DFT results

hybrid DFT (HSE06) run on CaB6 (space group Pm-3m, no. 221), +0.8% (110) biaxial strain (remark: doubtful: it includes the strain energy of another functional's geometry) finished: E_strained − E_unstrained = 1.603 meV/atom
DFT (PBEsol) run on theta-TaN finished: formation energy from the elements = -1.33 eV per atom; vs measured: TaN (phase not stated): formation enthalpy = -242.62 kJ/mol (298 K)
SevenNet-l3i5 (machine-learned potential) run on GeSi2C3 (space group P3m1) finished: average volume per atom = 11.5 Å3/atom
DFT (PBE) run on cubic CsPbBr3 (space group Pm-3m) (remark: without LO-TO splitting) finished: highest optical phonon frequency at Γ = 76 cm⁻¹
PW91 run on FePtNi2 (space group Pmm2, no. 25) finished: electronic density of states near the Fermi level (within about 0.4 eV) = 0.912 states/eV per atom, spin polarisation near the Fermi level = -53.10 %, largest atomic spin magnetic moment = 3.039 μ_B
PET-MAD-S 1.6 (machine-learned potential) run on Hf3Al3C5 (space group P63/mmc), +0.5% biaxial strain in the (0001) plane finished: average volume per atom = 12.0 Å3/atom
DFT-LDA run on ilmenite-type MgGeO3 finished: bulk modulus = 184 GPa; vs measured: bulk modulus = 195 GPa (ilmenite, diamond-anvil powder XRD)
PET-MAD-S 1.6+D3(BJ) (machine-learned potential) run on ordered In0.5Ga0.5S0.125Se0.875 (space group Pm, no. 6) finished: formation energy from the elements = -0.67 eV per atom
SevenNet-l3i5 (machine-learned potential) run on Ba2TiRuO6 (space group Fm-3m, no. 225) finished: lowest optical-branch frequency at the BZ center (negative for an imaginary mode) = 118.9 cm⁻¹
r²SCAN+rVV10 run on B2 MnPt (space group Pm-3m, no. 221) (remark: not the ground state) finished: largest atomic spin magnetic moment = 4.102 μ_B; vs measured: MnPt (P4/mmm): ordered moment = 4.3 μB (for Mn, neutron diffraction)
DFT (PBEsol) run on Ti2Ga6C (space group Fm-3m, no. 225) finished: average volume per atom = 14.9 Å3/atom
SCAN run on SrAl2PbO6 (space group R32) (remark: doubtful: it includes the strain energy of another functional's geometry) finished: formation energy from the elements = -2.61 eV per atom
MACE-MPA-0 (machine-learned potential) run on GaAlSb2 (space group Pmc21), +1.8% shear strain between [100] and [010] finished: lowest optical-branch frequency at the BZ center (negative for an imaginary mode) = 44.49 cm⁻¹
DFT (PBEsol) run on Co4NiSi10 (space group I4/mmm, no. 139) finished: cell parameter a = 3.761 Å, c-axis lattice parameter = 26.62 Å, ρ = 5.073 g/cc, average nearest-neighbor distance ⟨d_NN⟩ = 2.293 Å, minimum first-shell distance around Co = 2.278 Å, maximum distance from Co to its first-shell neighbors = 2.316 Å
PBE+D3(BJ) run on ordered Hf0.5Ti0.5SSe (space group P3m1, no. 156) finished: formation energy from the elements = -1.38 eV per atom
DFT (r2SCAN) run on Sn2Ge3Si3 (space group Pm) finished: cell parameter a = 7.112 Å, b = 4.106 Å, c-axis lattice parameter = 7.134 Å, ρ = 4.559 g/cc, average nearest-neighbor distance ⟨d_NN⟩ = 2.449 Å, β angle of the conventional unit cell = 109.3 deg
hybrid DFT (HSE06) run on rock-salt ScN (space group Fm-3m), +3% uniaxial strain along [001] (remark: doubtful: the step to a band edge, which was taken from another method's bands, may not hold here) finished: calculated energy gap = 0.94 eV; vs measured: unstrained ScN (Fm-3m): band gap = 0.9 eV
DFT (r2SCAN) run on SrAl2HfO6 (space group R32, no. 155) finished: ρ = 6.789 g/cc, average nearest-neighbor distance ⟨d_NN⟩ = 1.955 Å, cell parameter a = 5.255 Å, c-axis lattice parameter = 12.77 Å, average Sr-site bond length (12 nearest neighbors) = 2.652 Å
HSE06@PBE run on ordered Mo0.5W0.5Te2, 2D slab, both in-plane lattice constants changed by -0.75% finished: CBM depth below vacuum = 3.19 eV
PET-OMat-S (machine-learned potential) run on ordered Cd0.5Zn0.5F2, 2D slab, uniaxially strained by +3.6% along a shortest lattice vector finished: E_strained − E_unstrained = 4.400 meV/atom, σ_2D (uniaxial, tensile positive) = 1.196 N/m
PET-OMat-S (machine-learned potential) run on MgNd (space group P4/mmm, no. 123), +1% (001) biaxial strain finished: average volume per atom = 29.6 Å3/atom; vs measured: unstrained MgNd (Pm-3m): volume = 28.96 Å³/atom (diffraction)
DFT (PBE) run on Ba2ZrSnO6 (space group Fm-3m), at 5 GPa finished: average volume per atom = 14.3 Å3/atom
DFT (PBEsol) run on delta′-NbN (space group P6_3/mmc, no. 194) finished: electronic density of states near the Fermi level (within about 0.2 eV) = 0.292 states/eV per atom, mean carrier speed at the Fermi energy = 4.569 10⁵ m/s, G_VRH = 191.7 GPa, aggregate Young's modulus Y (VRH) = 482.3 GPa, c11 = 495.4 GPa, c12 = 278.1 GPa; vs measured: NbN (hexagonal epsilon-NbN, P63/mmc): shear modulus = 200.5 GPa (ceramic, 300 K, ultrasonic interferometry); NbN (hexagonal): Young's modulus = 480 GPa
DFT (r2SCAN) run on GdS (space group Fm-3m) finished: calculated energy gap = 0.00 eV